Compound  Space group  System  Theory  Remark  Result  experimental value
rhombohedral MgPb3SnS5  R3m  -  PET-OMAD-S (machine-learned potential)  without LO-TO splitting  highest optical phonon frequency at Γ 292 1/cm  -
tetragonal In2AlAs2Sb  I-4m2  at 1.5 GPa  r2SCAN0  -  theoretical minimum direct band gap 1.747 eV  -
orthorhombic VCo3Ga2  Cmmm  -  PBEsol+DMFT  -  theoretical electronic band gap 0.00 eV  -
WMoSe4  Cm  at 2 GPa  HISS  -  theoretical minimum direct band gap 1.853 eV  WMoSe4 (alloy, P63/mmc) at ambient pressure: smallest direct gap 1.56 eV (optical absorption at room temperature)
orthorhombic ZrMoW2N2  Amm2  -  MACE-MPA-0 (machine-learned potential)  -  min. optical phonon freq. at Γ (imag. as negative) -71.87 1/cm  -
B3 magnesium telluride  -  -  PET-OMAD-S (machine-learned potential)  -  average volume per atom 33.4 Å3/atom  MgTe (P63mc): volume 32.42 Å³/atom (diffraction)
tetragonal Pb4CdS3Se2  I4mm  (110) in-plane biaxial strain of +0.75%  r²SCAN  -  average volume per atom 27.0 Å3/atom  -
CuBC4N4  P-43m  -3% uniaxial strain along [001]  evGW0@PBEsol  -  theoretical minimum direct band gap 5.859 eV  -
tetragonal SnGe4C  I-4m2  -  WC  -  electronic density of states near the Fermi level (within about 0.2 eV) 0.254 states/eV per atom  -
VRh  Cmmm  +3% biaxial strain in the (100) plane  HISS  -  average volume per atom 13.7 Å3/atom  unstrained VRh (P4/mmm): volume 13.58 Å³/atom (diffraction)
WCu2Al  P4/mmm  -  LDA  -  average volume per atom 12.6 Å3/atom  -
tetragonal CoCu8  I4/mmm  -  PET-OMat-S (machine-learned potential)  -  formation enthalpy 0.07 eV atom⁻¹  -
cubic calcium fluoride  -  uniaxially strained by -1% along [110]  r²SCAN  -  density ρ 3.235 g/cc; average nearest-neighbor distance 2.344 Å; min. Ca–1NN distance 2.344 Å; longest center-to-vertex distance in the Ca coordination polyhedron 2.361 Å; average Poisson strain 0.314 %  unstrained CaF2 (Fm-3m): density 3.18 g/cm³ (natural)
InAl5Sb6  R3  -  r²SCAN  -  theoretical minimum direct band gap 1.201 eV  -
orthorhombic NaLi2Bi  Immm  -  SCAN  -  average volume per atom 21.1 Å3/atom  -
trigonal Ga4TeS3  P3m1  (0001) in-plane biaxial strain of -2.25%  HSE06+D3(BJ)  -  theoretical minimum direct band gap 1.026 eV; mean in-plane stress σ∥ (positive = tensile) -3.752 GPa; E_strained − E_unstrained 10.21 meV per atom  -
tetragonal YHf2N3  I4/mmm  -  PET-MAD-S 1.6 (machine-learned potential)  -  formation enthalpy -1.92 eV atom⁻¹  -
orthorhombic cobalt monosilicide (CoSi)  Immm  +3.38% shear, axes [010] and [001]  PBEsol+DMFT  -  largest screened d-shell local moment in the paramagnetic phase 0.126 Bohr magnetons; instantaneous d-shell moment (maximum over sites) 1.326 Bohr magnetons; quasiparticle mass renormalisation 1.322  -
orthorhombic SrSiAsP  I212121  -  PET-OMat-S (machine-learned potential)  -  formation enthalpy -0.64 eV atom⁻¹  -
orthorhombic PbCd3Se2Te2  Amm2  -  PET-MAD-S 1.6 (machine-learned potential)  -  B0 35 GPa  -
orthorhombic Ga3AlP3As  Pmm2  -  r2SCAN+D3(BJ)-ATM  -  average volume per atom 20.7 Å3/atom  -
tetragonal TiIrRuGe  I-4m2  -  GGA-PBEsol  -  min. optical phonon freq. at Γ (imag. as negative) 114.5 1/cm  -
cubic VZn3  Pm-3m  -  HSE  -  electronic density of states near the Fermi level (within about 0.2 eV) 0.396 states/eV per atom; average band velocity magnitude at EF 4.593 10⁵ m/s  -
orthorhombic Cu4Al3  Immm  -  PET-OMat-S (machine-learned potential)  without LO-TO splitting  highest optical phonon frequency at Γ 346 1/cm  -
tetragonal ZrRuN  P4/nmm  -  optB88-vdW  -  formation enthalpy -1.17 eV atom⁻¹  -
B7NAs6  R3  -  AK13  -  average electron effective mass 0.35 m₀  -
orthorhombic Rb2ZrClI2Br3  Fmm2  -  mBEEF  doubtful: the cell and its end members may not have kept one structure  ΔH_mix relative to Rb2ZrClBr5 (I4mm) and Rb2ZrClI5 (I4mm) 2.619 meV per atom  -
stannite-type copper cadmium tin selenide  -  -  LDA  -  min. optical phonon freq. at Γ (imag. as negative) 47.21 1/cm  -
Lu2BiSbO8  C2  -  HSE  -  average volume per atom 12.4 Å3/atom  -
tetragonal Rb2SCl4I2  I4/mmm  -  WC  doubtful  average electron effective mass 0.16 m₀  -
orthorhombic Ba2Mg2SeS3  Pmm2  -  PET-MAD-S 1.6 (machine-learned potential)  -  transverse wave speed cT in a polycrystalline solid 2.602 km s⁻¹; Debye temperature from elastic constants 290.1 K  -
TiSn3S3Se5  P3m1  -  rSCAN  -  theoretical electronic band gap 0.58 eV  -